Simulation summary

According to r²SCAN, nickel incorporated on the niobium sublattice (Ni_Nb) in Mg3Nb6O11 (space group P-3m1) (1 in 12) has a lattice parameter a of 6.039 Å, a c-axis lattice parameter of 7.429 Å and a change in average atomic volume of -0.496 %.
At the r²SCAN+D3(BJ) level, kermesite (Sb2OS2) shows a lattice parameter a of 5.840 Å, a b-axis lattice constant of 8.114 Å, a c-axis lattice parameter of 10.68 Å, a mass per unit volume of 4.865 g/cm^3, a mean nearest-neighbor separation of 2.286 Å and an average interlayer spacing of 5.349 Å. Experimentally, it has a = 8.153, b = 10.717, c = 5.796 Å (single crystal, 296.15 K, single-crystal X-ray diffraction, on the paper's own axes) and a density of 4.68 g/cm³ (kermesite).
At the r²SCAN+rVV10 level, Sn2Te3 (space group Pnma) shows a lattice parameter a of 9.218 Å, a b-axis lattice constant of 4.311 Å, a c-axis lattice parameter of 16.49 Å, a mass per unit volume of 6.288 g/cm^3, a mean nearest-neighbor separation of 2.952 Å and an average interlayer spacing of 8.243 Å.
At the r²SCAN level, In2GaAlSb4 (space group P-4m2) shows a lattice parameter a of 4.499 Å and a c-axis lattice parameter of 12.69 Å.
According to r²SCAN, Nb substituting for Cu in θ-Al2Cu (space group I4/mcm) (25% Nb) has a lattice parameter a of 6.058 Å, a c-axis lattice parameter of 5.090 Å, a mean dopant-site bond length (CN = 10) of 2.691 Å and a change in average atomic volume of 8.139 %.
At the r²SCAN level, indium incorporated on the gallium sublattice (In_Ga) in chalcopyrite AgGaSe2 (space group I-42d) (1 in 8) shows a lattice parameter a of 6.033 Å, a c-axis lattice parameter of 11.11 Å, a mean dopant-site bond length (CN = 4) of 2.594 Å and a change in average atomic volume of 1.572 %.
According to r²SCAN, MoIr (space group Pmma) has a lattice parameter a of 13.40 Å, a b-axis lattice constant of 2.762 Å, a c-axis lattice parameter of 4.801 Å, a mass per unit volume of 16.16 g/cm^3, a mean nearest-neighbor separation of 2.720 Å and an average distance from Mo to its 12 nearest neighbors of 2.756 Å.
At the r²SCAN level, platinum incorporated on the palladium sublattice (Pt_Pd) in a sheet of PdF4 (1 in 4) shows a lattice parameter a of 4.670 Å, a b-axis lattice constant of 5.399 Å, a thickness between the outermost atoms of 3.076 Å, a mean dopant-site bond length (CN = 6) of 1.932 Å and a ΔA_atom/A_atom of 0.305 %.
At the GGA-PBEsol level, TiCoCu (space group P4/nmm) shows a lattice parameter a of 3.051 Å and a c-axis lattice parameter of 7.970 Å.
At the HSE level, KInW2O8 (space group P-3m1) shows a lattice parameter a of 5.866 Å and a c-axis lattice parameter of 7.382 Å.
According to r²SCAN, iodine incorporated on the tellurium sublattice (I_Te) in Sc6OsTe2 (space group P-62m) (1 in 6) has a lattice parameter a of 7.734 Å, a c-axis lattice parameter of 3.874 Å, a mean dopant-site bond length (CN = 9) of 3.094 Å and a change in average atomic volume of 0.333 %.
According to r²SCAN, Na substituting for Rb in Rb2CdFCl3 (space group Immm) (1 in 10) has a lattice parameter a of 4.423 Å, a b-axis lattice constant of 5.194 Å, a c-axis lattice parameter of 16.50 Å, a mean dopant-site bond length (CN = 9) of 3.317 Å and a change in average atomic volume of -1.949 %.
According to r²SCAN, germanium incorporated on the aluminum sublattice (Ge_Al) (next to 8 Al and 4 Ti) in Ti2AgAl5 (space group P4/mmm) (1 in 20) has a lattice parameter a of 4.018 Å, a c-axis lattice parameter of 7.806 Å, a mean dopant-site bond length (CN = 12) of 2.839 Å and a change in average atomic volume of -0.089 %.
At the r²SCAN level, Ag5Sn (space group C2/m) shows a lattice parameter a of 5.118 Å, a b-axis lattice constant of 8.870 Å, a c-axis lattice parameter of 5.115 Å, a mass per unit volume of 9.977 g/cm^3, a mean nearest-neighbor separation of 2.943 Å and a lattice parameter β (conventional cell) of 109.4 degrees.
At the r²SCAN+rVV10 level, ReOCl4 (space group I4) shows a lattice parameter a of 8.347 Å and a c-axis lattice parameter of 3.980 Å.
According to r²SCAN, Au4Al (space group P213) has a lattice parameter a of 6.977 Å, a mass per unit volume of 15.93 g/cm^3, a mean nearest-neighbor separation of 2.679 Å and a minimum distance between any two atoms of 2.602 Å. As measured, it has a = 6.92 Å (β', cP20). As measured, Au4Al (cubic) has a density of 16.38 g/cm³ (X-ray density from lattice constant).